[r2SCAN] SiGe (space group I-4m2), at 2 GPa: mean atomic volume = 16.5 Å³/atom
[PBE] Pb2SnSe3 (space group P-3m1), at 1 GPa: mean atomic volume = 28.7 Å³/atom
[r2SCAN] KCaCO3F (space group P-6m2), +1% biaxial strain in the (0001) plane: mean atomic volume = 14.5 Å³/atom [experimental value: unstrained KCaCO3F (P-6m2): volume 14.34 Å³/atom (295 K, diffraction)]
[PBE] Na2ZnSe2 (space group P21/c): mean atomic volume = 24.9 Å³/atom
[MACE-MPA-0 (machine-learned potential)] In3GaAl2Sb6 (space group P-4m2), -2% biaxial strain in the (001) plane: mean atomic volume = 32.3 Å³/atom
[bond-order (force field)] ZnCdTe2 (space group P-4m2), at 4.5 GPa: mean atomic volume = 28.1 Å³/atom
[r2SCAN+D3(BJ)] AuIn2 (space group Fm-3m): mean atomic volume = 23.3 Å³/atom [experimental value: volume 22.91 Å³/atom (diffraction)]
[PBEsol] MnPtCo6 (space group P4/mmm) (remark: not the ground state): mean atomic volume = 11.1 Å³/atom
[PBE] La2Ni5Cu5 (space group Amm2), -4.5% biaxial strain in the (001) plane: mean atomic volume = 14.4 Å³/atom
[MACE-MPA-0 (machine-learned potential)] Sn2Ge5Si5 (space group P3m1), +3% uniaxial strain along [11-20]: mean atomic volume = 24.2 Å³/atom
[PBE] HfSnSi2O8 (space group Immm): mean atomic volume = 10.3 Å³/atom
[SevenNet-0 (machine-learned potential)] PtNiAl2 (space group Pmn21), -3% biaxial strain in the (100) plane: mean atomic volume = 13.6 Å³/atom
[rev-vdW-DF2] HfSSe (space group C2/m): mean atomic volume = 23.6 Å³/atom
[PBE] Sc2InAlO6 (space group R3), R3 order with 46% unlike pairs: mean atomic volume = 11.4 Å³/atom
[PET-OMat-S (machine-learned potential)] Ta2NbAl9 (space group Fmmm): mean atomic volume = 16.0 Å³/atom
[PET-OMat-S (machine-learned potential)] HfSi2O6 (space group C222): mean atomic volume = 17.2 Å³/atom
[PBE+D3(BJ)] Hf2S2SeTe (space group P3m1): mean atomic volume = 23.8 Å³/atom
[LDA] In2Ga2SeTe3 (space group Fmm2), -2.25% biaxial strain in the (001) plane: mean atomic volume = 25.7 Å³/atom
[rSCAN] CuAu-ordered GaAlAs2 (space group P-4m2), -1% biaxial strain in the (001) plane: mean atomic volume = 22.6 Å³/atom
[PBEsol] CuAu-I ordered InGaAs2, +1.6% biaxial strain in the (001) plane: mean atomic volume = 25.8 Å³/atom
[PET-MAD-S 1.6 (machine-learned potential)] TiAs (space group P63/mmc), -1% uniaxial strain along [1-100]: mean atomic volume = 17.2 Å³/atom
[r2SCAN+SOC] HfTa (space group Cmmm): mean atomic volume = 19.8 Å³/atom
[PBE] Zn3Ga2O6 (space group R3m), +1% biaxial strain in the (0001) plane: mean atomic volume = 11.7 Å³/atom
[LDA] monoclinic Li2MnO3, -1.5% biaxial strain in the (001) plane: mean atomic volume = 7.6 Å³/atom [experimental value: unstrained Li2MnO3 (C2/m): volume 8.32 Å³/atom (diffraction)]
[PET-OMat-S (machine-learned potential)] ZnIn2S4 (space group C2): mean atomic volume = 25.0 Å³/atom [experimental value: ZnIn2S4 (R3m): volume 22.65 Å³/atom (diffraction)]
[MEAM (force field)] fcc Cu, at 8 GPa: mean atomic volume = 11.2 Å³/atom [experimental value: Cu (Fm-3m) at ambient pressure: volume 11.81 Å³/atom (diffraction)]
[PBEsol] InGa2AlSe6 (space group R3): mean atomic volume = 22.1 Å³/atom
[PET-OMAD-S (machine-learned potential)] VWCO (space group P3m1): mean atomic volume = 11.4 Å³/atom
[r2SCAN] face-centered cubic Cd: mean atomic volume = 21.7 Å³/atom [experimental value: Cd (P63/mmc): volume 21.59 Å³/atom (diffraction)]
[PBEsol] Ni4BC (space group I422): mean atomic volume = 8.4 Å³/atom
[PET-MAD-S 1.6 (machine-learned potential)] Ba3Al3SiGe2 (space group R32), +1.5% biaxial strain in the (0001) plane: mean atomic volume = 28.7 Å³/atom
[r2SCAN] ZrNbSi2 (space group Pmmm): mean atomic volume = 16.9 Å³/atom